DFT results

- BaSrCuSi (space group R3m): r2SCAN meta-GGA bulk modulus B 20 GPa
- ScCrGe2 (space group Pbam): r2SCAN meta-GGA shear modulus G 76 GPa, modulus of elasticity 181 GPa
- ScGaO3 (space group P63cm), iron atom occupying a scandium lattice site: the study of a defect (r2SCAN, against HSE06's band edges) energy of formation of the defect with the Fermi energy at the gap centre, in the growth limit that favours it 0.66 eV
- Ag2BeGeSe4 (space group I-42m), (112) surface: r2SCAN+rVV10 (remark: may be polar) surface formation energy 0.49 J/m^2
- Cu2ZnSiTe2S2 (space group C2), (100) facet: HSE06, as a correction to r2SCAN+rVV10 HSE06 ionisation potential (IP) 5.03 eV, HSE06 electron affinity of the most stable surface 3.20 eV
- CF-type monocalcium aluminate: r2SCAN+rVV10 volume 9.3 Å³/atom; vs lab value: CaAl2O4 (P21/c): volume = 12.73 Å³/atom (diffraction)
- NaSr2Ta3O9 (space group P-3m1): r2SCAN+rVV10 volume 12.8 Å³/atom
- DyIrGe (space group Pnma): r2SCAN meta-GGA E_f -1.03 eV/atom
- MnIr3Al4 (space group Pmmm): r2SCAN meta-GGA magnetic moment per atom 0.35 μB/atom
- Ti2CuSb3 (space group P-4m2), (001) facet: r2SCAN+rVV10 surface formation energy 0.90 J/m^2
- BaGe7N10 (space group Pc): HSE06 hybrid DFT magnetic moment per atom 0.00 μB/atom
- Zn8Ge3Si4CP16 (space group I-4): r2SCANh calculated E_g 1.64 eV
- stannite Cu2HgSnTe4: HSE06+D3 magnetic moment per atom 0.00 μB/atom
- CuGa3As2Te2 (space group P-4m2): HSE06+D3 calculated min. direct gap 1.08 eV, calculated E_g^SOC 0.91 eV, mass density 5.84 g/cm3, E_hull (compound itself excluded from the hull) 16 meV per atom
- osmium digermanide (space group C2/m): r2SCAN meta-GGA volume 15.7 Å³/atom
- MgFeSn4 (space group I4/mcm): r2SCAN meta-GGA maximum local magnetic moment 2.48 μB, magnetisation μ_0M 0.00 T, abs((N_↑ − N_↓)/(N_↑ + N_↓)) at E_F 0.00 %, min(E_non-FM) − E_FM -183 meV per magnetic atom
- IrCuAl2 (space group Cmme): r2SCAN+rVV10 bulk modulus B 196 GPa
- Ag2MgGeTe4 (space group I-42m): the study of doping limits (r2SCAN, against HSE06's band edges) n-type doping limit (E_CBM − E_F) 0.366 eV, p-type doping limit above the VBM 0.00 eV
- Sr2V3O9 (space group Cc): r2SCAN+rVV10 shear modulus G 39 GPa, modulus of elasticity 102 GPa
- Sb8Se9S3 (space group P-1): HSE06 hybrid DFT calculated E_g 1.48 eV
- Ta2Ge (space group I4/mcm), (101) facet: r2SCAN meta-GGA workfunction 4.06 eV
- Sc2ZnN (space group P4/nmm): r2SCAN meta-GGA shear modulus G 73 GPa, modulus of elasticity 181 GPa
- alpha-zinc molybdate: r2SCAN+U mass density 4.34 g/cm3, E_hull (compound itself excluded from the hull) 7 meV per atom; vs lab value: density = 4.34 g/cm³
- Hf2CuGa3 (space group Cm), (310) facet: r2SCAN meta-GGA surface formation energy 1.66 J/m^2